{"formula": "(001)-oriented pyrite-type SnO₂ surface", "sg": "Pa3̄", "case": "7.8 Å thick film", "xc": "DFT (PBEsol)", "γ_surf [J/m²]": 1.60}
{"formula": "ordered Ga₀.₄Al₀.₆Sb", "sg": "Cm", "case": "point defect Sn(Sb) (site 1 of 5), site fraction 1/15", "xc": "PET-OMat-S (machine-learned potential)", "ΔE_sub [eV]": 0.58}
{"formula": "Al₃Tl₃Se₅Te", "sg": "Cm", "case": "point defect Ge(Al) (site 3 of 3), site fraction 1/9", "xc": "DFT-LDA", "computed largest Eg near the Fermi energy [eV]": 0.323, "computed electronic gap between occupied and empty levels [eV]": 0.000}
{"formula": "(110)-oriented cubic AlN surface", "sg": "F4̄3m", "case": "9.3 Å thick film", "xc": "HSE06@PBE", "EA [eV]": 2.65, "observed": "AlN (P63mc): electron affinity 1.9 eV"}
{"formula": "ordered In₀.₄Ga₀.₄Al₀.₂P", "sg": "Cm", "xc": "PET-OMat-S (machine-learned potential)", "elastic Debye temperature θD [K]": 368.4}
{"formula": "(001)-oriented β-SnTe surface", "case": "12.6 Å thick film", "xc": "DFT (PBEsol)", "remark": "doubtful: the k-points may have missed a band edge, or a crossing of bands", "VBM depth below vacuum [eV]": 4.18}
{"formula": "(100)-oriented CsCNS surface", "sg": "Pnma", "case": "15.9 Å thick film", "xc": "HSE06@PBE", "VBM depth below vacuum [eV]": 6.24}
{"formula": "NbAsP", "case": "thin film exposing the (100) face, ~8 Å thick, indexed on the ordered crystal's axes, outermost As replaced by Sb", "xc": "DFT (PBEsol)", "electron work function [eV]": 3.93}
{"formula": "PtHfS₂Se₂", "sg": "Pm", "xc": "rev-vdW-DF2", "lattice parameter a [Å]": 5.924, "lattice parameter b [Å]": 3.663, "unit-cell parameter c [Å]": 5.977}
{"formula": "Zn3STe2", "sg": "I-4m2", "case": "(100) surface, 6.3 Å film", "xc": "DFT (PBE)", "EA [eV]": 3.84}
{"formula": "NiO", "sg": "Fm3̄m", "xc": "DFT (PBEsol)", "volume per atom [Å³ per atom]": 8.7, "observed": "volume 9.11 Å³/atom (diffraction)"}
{"formula": "Al₂ScYN₄", "sg": "Pmmm", "xc": "DFT (PBEsol)", "direction-averaged hole mass mh (harmonic mean) [mₑ]": 0.302, "largest normal-mode wavenumber at the simulation cell's Brillouin-zone center [1/cm]": 719.1}
{"formula": "SnGe₄CSi₁₄", "sg": "P1", "xc": "DFT (PBE)", "volume per atom [Å³ per atom]": 20.3}
{"formula": "Cd₄Mg₂S₅Se", "sg": "P3m1", "case": "point defect In(Mg) (next to 1 S and 3 Se), site fraction 1/6", "xc": "DFT (PBE)", "remark": "doubtful: the moment doesn't fit the electron count, so bands are partly filled on this k-mesh", "total spin magnetic moment of the cell [Bohr magnetons]": 0.778, "maximum spin magnetic moment on a single atom [Bohr magnetons]": 0.177}
{"formula": "1T-HfSe₂", "case": "two-dimensional (2D) nanosheet, 5L", "xc": "PBE+D3(BJ)", "EA [eV]": 5.09}
{"formula": "(001)-oriented rutile TiO₂ surface", "case": "7.4 Å thick film", "xc": "PBE+U", "remark": "doubtful: it includes the strain energy of another functional's geometry", "γ_surf [J/m²]": 1.74, "observed": "TiO2 (rutile, P42/mnm): mean surface energy 2.2 J/m² (calorimetry)"}
{"formula": "(110)-oriented NbNO surface", "sg": "I4₁md", "case": "9.7 Å thick film", "xc": "DFT (PBE)", "γ_surf [J/m²]": 1.29}
{"formula": "TeSe₃", "sg": "P3₁21", "xc": "r2SCAN+D3(BJ)-ATM", "remark": "doubtful: it relaxed to a cell whose proportions differ from the given one's by over 8%", "E_f [eV per atom]": 0.01}
{"formula": "ordered Ga₀.₅Al₀.₅As", "sg": "P1", "case": "neutral point defect V(Ga) (site 1 of 2), supercell size: 32 atoms, reference: pure elements", "xc": "r2SCAN meta-GGA", "defect formation energy [eV]": 4.10}
{"formula": "ordered AlP₀.₅As₀.₅", "sg": "R3m", "xc": "DFT (PBE)", "E_f [eV per atom]": -0.55}
{"formula": "ordered Al₀.₁₂₅In₀.₁₂₅Ga₀.₇₅N", "sg": "P1", "xc": "PBEsol+D3", "computed bandgap energy [eV]": 1.73}
{"formula": "B₂NP", "case": "thin film exposing the (112̄0) face, ~7 Å thick, indexed on the ordered crystal's axes, outermost P replaced by Sb", "xc": "DFT (PBEsol)", "mean NN distance [Å]": 1.650, "geometric thickness (center to center of the outermost atoms) [Å]": 7.536, "nearest-neighbor distance between a substituted site and the rest of the film [Å]": 2.181}
{"formula": "(010)-oriented ordered In₀.₂₅Ga₀.₂₅Al₀.₅P surface", "sg": "Cm", "case": "7.9 Å thick film", "xc": "DFT (PBEsol)", "VBM depth below vacuum [eV]": 5.56}
{"formula": "(001)-oriented Sn₂Au surface", "sg": "I4/mmm", "case": "12.9 Å thick film", "xc": "WC", "remark": "doubtful: it includes the strain energy of another functional's geometry", "γ_surf [J/m²]": 0.34}